Computed values

Zn(OTf)2 (ZnC<sub>2</sub>S<sub>2</sub>O<sub>6</sub>F<sub>6</sub>) (space group R-3); HSE06; calculated band gap 8.14 eV
Ga<sub>3</sub>PtHg<sub>8</sub>Cu<sub>4</sub>S<sub>16</sub> (space group I-4); HSE06; calculated band gap 0.73 eV
HgNi7C32O32 (space group R3); HSE06; calculated band gap 4.21 eV
InAsTe<sub>3</sub> (space group Pnma); HSE06; calculated band gap 0.58 eV
ordered Ge<sub>0.125</sub>Si<sub>0.875</sub>O<sub>2</sub> (space group P3<sub>1</sub>21); HSE06; calculated band gap 7.30 eV
ordered Mg<sub>0.2</sub>Zn<sub>0.8</sub>O (space group Cmc2<sub>1</sub>); HSE06; calculated band gap 3.01 eV [lab value: Mg0.2Zn0.8O (wurtzite, P63mc): band gap 3.58 eV (film, 300 K, UV-Vis transmittance and reflectance)]
beryllium arsenide (Be<sub>3</sub>As<sub>2</sub>) (space group Ia-3); HSE06; calculated band gap 1.24 eV
LuAl7Ge8O28 (space group P1), no spin; HSE06; calculated band gap 5.45 eV
Cu<sub>7</sub>AgGe<sub>8</sub>O<sub>8</sub>N<sub>8</sub> (space group Cm); DD-r²SCANH with spin-orbit coupling; calculated band gap 2.82 eV
CdBeS2 (space group Pna21); DD-r²SCANH with spin-orbit coupling; calculated band gap 4.22 eV
BaNi2Al3 (space group P6/mmm); r2SCAN; calculated band gap 0.00 eV
Sb<sub>3</sub>AsTe<sub>6</sub> (space group P2<sub>1</sub>/m); HSE06; calculated band gap 0.34 eV